Computed values

* rhombohedral CuSnTe2 (space group R-3m): rSCAN density of states within about 0.2 eV of the Fermi energy 0.328 states/eV per atom, mean magnitude of the group velocity on the Fermi surface 8.077 10⁵ m/s
* tetragonal NbNi2Mg (space group P4/mmm), same cell size and shape as NbNi2In: DFT (LDA) density of states within about 0.2 eV of the Fermi energy 0.647 states/eV per atom, mean magnitude of the group velocity on the Fermi surface 3.436 10⁵ m/s
* orthorhombic indium (space group Cmcm): DFT-r2SCAN density of states within about 0.2 eV of the Fermi energy 0.453 states/eV per atom, Drude plasma energy ħω_p averaged over directions 10.19 eV, product of resistivity and electron mean free path, averaged over directions 7.425 10⁻¹⁶ Ω m², total energy with respect to the I4/mmm structure 13.01 meV per atom [expt.: In (I4/mmm): plasma energy 10.9 eV (unrestricted Drude plus two-Lorentz fit)]
* KInSi (space group P-6m2), on the lattice of KGaSi: r2SCAN+D3(BJ) density of states within about 0.2 eV of the Fermi energy 0.160 states/eV per atom, mean magnitude of the group velocity on the Fermi surface 3.352 10⁵ m/s
* tetragonal WCo3In2 (space group P4/mmm): DFT-r2SCAN density of states within about 0.2 eV of the Fermi energy 0.844 states/eV per atom
* 4H-Ag (space group P63/mmc), -1.2% uniaxial strain along [11-20]: DFT (LDA) density of states within about 0.2 eV of the Fermi energy 0.266 states/eV per atom, mean magnitude of the group velocity on the Fermi surface 13.69 10⁵ m/s, uniaxial stress (+ tensile, − compressive) -1.168 GPa
* orthorhombic germanium telluride (space group Cmc21), same cell size and shape as SiTe: SCAN+rVV10 density of states within about 0.2 eV of the Fermi energy 0.184 states/eV per atom, mean magnitude of the group velocity on the Fermi surface 3.475 10⁵ m/s
* tetragonal HfPt2B2 (space group I4/mmm): BEEF-vdW density of states within about 0.2 eV of the Fermi energy 0.351 states/eV per atom
* TaBS (space group R-3m): LDA (VWN) density of states within about 0.2 eV of the Fermi energy 0.171 states/eV per atom
* Ag2PdSn (space group Amm2), on the lattice of Ag2InSn: DFT-PBEsol density of states within about 0.2 eV of the Fermi energy 0.338 states/eV per atom, mean magnitude of the group velocity on the Fermi surface 6.184 10⁵ m/s, Drude plasma energy ħω_p averaged over directions 4.639 eV, product of resistivity and electron mean free path, averaged over directions 17.11 10⁻¹⁶ Ω m²
* tetragonal Pt4Zn (space group I4/m): HISS density of states within about 0.2 eV of the Fermi energy 0.467 states/eV per atom, polycrystalline shear modulus in the Voigt-Reuss-Hill approximation 64.98 GPa, modulus of elasticity (Hill average) 178.7 GPa, elastic constant C11 296.8 GPa, elastic constant C12 200.4 GPa, elastic constant C13 209.7 GPa
* inverse Heusler Fe2NiGa, same cell size and shape as Fe2NiSi: DFT-PBEsol density of states within about 0.2 eV of the Fermi energy 0.618 states/eV per atom, mean magnitude of the group velocity on the Fermi surface 3.339 10⁵ m/s, spin polarisation in the vicinity of the Fermi level -21.29 %, largest local spin magnetic moment μ_spin 2.562 Bohr magnetons
* TiNb2Ga (space group P42/mmc), on the lattice of TiNb2Sn: DFT-r2SCAN density of states within about 0.2 eV of the Fermi energy 1.364 states/eV per atom
* tetragonal TaMoVCrC2 (space group P4mm), uniaxial [110] strain of +1%: MS-PBEl density of states within about 0.2 eV of the Fermi energy 0.506 states/eV per atom, E_strained − E_unstrained 1.960 meV per atom, uniaxial stress (+ tensile, − compressive) 5.580 GPa
* tetragonal Hf3TiRh2 (space group P4mm), -2.25% biaxial strain parallel to (001), zero out-of-plane strain: SCAN density of states within about 0.2 eV of the Fermi energy 0.528 states/eV per atom, E_strained − E_unstrained 22.91 meV per atom, mean biaxial stress (tension positive) -10.09 GPa
* rhombohedral SrAu2Al (space group R-3m), same cell size and shape as SrPt2Al: optB88-vdW density of states within about 0.2 eV of the Fermi energy 0.526 states/eV per atom, mean magnitude of the group velocity on the Fermi surface 6.948 10⁵ m/s